DFT results

formula; symmetry; system; experiment; functional; remark; result
Co4Ni3Ag; #10; neutral nickel-site vacancy (V_{Ni}) (next to 8 Co and 4 Ni), 32-atom cell, chemical potentials of the pure elements; -; r2SCAN+rVV10; -; energy of formation 2.02 eV
TiSnTaS6; #8; -; -; optB88-vdW; -; average DOS within approximately ±0.4 eV of the Fermi level 0.335 states/eV per atom
Sb2AsSe2; #12; -; -; rVV10; -; average DOS within approximately ±0.4 eV of the Fermi level 0.097 states/eV per atom
(110) CsAuC2 surface; #123; film thickness 13.4 Å; -; HSE06; -; computed band gap 2.74 eV
(110) LaTa2Fe3 surface; #123; film thickness 8.6 Å; -; optPBE-vdW; -; "average DOS within approximately ±0.2 eV of the Fermi level 1.208 states/eV per atom; spin polarization ratio near the Fermi energy -39.53 %; maximum site-projected spin moment 1.504 μB"
Li3Tl2Br5; C2/m; (010) surface, 8.3 Å film; -; LDA; -; computed smallest valence-to-conduction band gap at the same k-point 3.455 eV
Sr2AlNbO6; #225; arsenic incorporated on the oxygen sublattice (As_{O}), sublattice concentration 1/24; -; r2SCAN; -; "M_tot per cell 1 μB; maximum site-projected spin moment 0.341 μB"
Rb2CdPb; #63; -; -; HSE06; -; E_form -0.19 eV per atom
Cd9Al2Zn13O24; #143; long dopant–dopant distance; -; PBEsol+U; doubtful; M_tot per cell 0.004 μB
(0001) La2Pd6P surface; #166; film thickness 11.3 Å; -; r2SCAN; -; average DOS within approximately ±0.2 eV of the Fermi level 0.344 states/eV per atom
(11-20) Co3AgCu2 surface; #156; film thickness 5.1 Å; -; optB88-vdW; -; "average DOS within approximately ±0.2 eV of the Fermi level 0.908 states/eV per atom; spin polarization ratio near the Fermi energy -58.23 %; maximum site-projected spin moment 1.843 μB"
UWB4; #65; hafnium incorporated on the uranium sublattice (Hf_{U}), sublattice concentration 1/4; -; PBEsol; -; average DOS within approximately ±0.4 eV of the Fermi level 0.683 states/eV per atom
MnAl4; I4/m; (110) surface, 13.2 Å film; -; PBEsol+DMFT; -; computed band gap 0.00 eV
Ta3NbCo8Ga4; #221; -; -; BEEF-vdW; doubtful: it includes the strain energy of another functional's geometry; E_form -0.31 eV per atom
(010) Co3Pt3Ni2 surface; #71; film thickness 9.3 Å; -; PBEsol; -; "average DOS within approximately ±0.2 eV of the Fermi level 1.362 states/eV per atom; spin polarization ratio near the Fermi energy -62.97 %; maximum site-projected spin moment 2.043 μB"
(001) SrPtH4 surface; #71; film thickness 10.5 Å; -; vdW-DF3-opt1; -; CBM depth below vacuum 4.30 eV
(101) Cs3Au2Br surface; #123; film thickness 8.0 Å; -; HSE06; -; computed band gap 1.61 eV
(11-20) Zr2WVC4 surface; #160; film thickness 4.7 Å; -; PET-OMAD-S (machine-learned potential); -; γ_surf 3.26 J/m^2
VCoNi; #44; -; -; LDA; -; average DOS within approximately ±0.4 eV of the Fermi level 1.342 states/eV per atom
La5Zn2Sn; I4/mcm; neutral La interstitial, 32-atom cell, from the pure elements; -; PET-OMat-S (machine-learned potential); -; energy of formation 1.26 eV
MnFe4Co2Ni; #139; neutral antisite manganese on the nickel sublattice (Mn_{Ni}), supercell size: 32 atoms; -; PBEsol; -; "average DOS within approximately ±0.4 eV of the Fermi level 1.118 states/eV per atom; spin polarization ratio near the Fermi energy -7.42 %; M_tot per cell 65.45 μB; maximum site-projected spin moment 2.571 μB"
(11-20) layered LiRhO2 surface; -; film thickness 4.6 Å; -; r2SCAN; -; ionization energy 4.45 eV
ZrRuAl; #157; neutral antisite zirconium on the aluminum sublattice (Zr_{Al}), supercell size: 27 atoms; -; r2SCAN; -; "average outward displacement of the defect's nearest neighbors 0.023 Å; maximum host-atom displacement 0.151 Å"
(111) Pt3In8Ga surface; #221; film thickness 3.7 Å; -; PBEsol; -; computed band gap 0.00 eV
LiZn2AlO4; #121; neutral antisite lithium on the aluminum sublattice (Li_{Al}), supercell size: 40 atoms; -; HSE06; -; "computed max. energy gap near EF 3.381 eV; computed energy gap between occupied and unoccupied states 0.000 eV; M_tot per cell 2 μB; maximum site-projected spin moment 0.348 μB"
AgCu4Sn; #216; antimony incorporated on the tin sublattice (Sb_{Sn}), sublattice concentration 1/4; -; r2SCAN; -; average DOS within approximately ±0.4 eV of the Fermi level 0.336 states/eV per atom
Sb6S4Te5; Cm; sheet, 1 layer; -; r2SCAN+D3(BJ); -; CBM effective mass 0.17 m₀
Pt3SO3; #167; -; -; SevenNet-l3i5 (machine-learned potential); -; Debye characteristic temperature from elastic data 211.0 K
La3W2N6; #139; neutral native lanthanum interstitial (La_{i}), supercell size: 33 atoms; -; r2SCAN; -; maximum host-atom displacement 0.642 Å
BaSbO2Cl; #63; -; volume = 20.63 Å³/atom (diffraction); PBEsol; -; V/N 20.3 Å³/atom
LaRu2AlInB; P4mm; -; -; PET-MAD-S 1.6 (machine-learned potential); -; alloy formation enthalpy from the P4/mmm parent compounds LaRu2Al2B and LaRu2In2B -26.85 meV atom⁻¹
(100) Pd3Au surface; #139; film thickness 9.8 Å; -; r2SCAN; -; vacuum work function 5.16 eV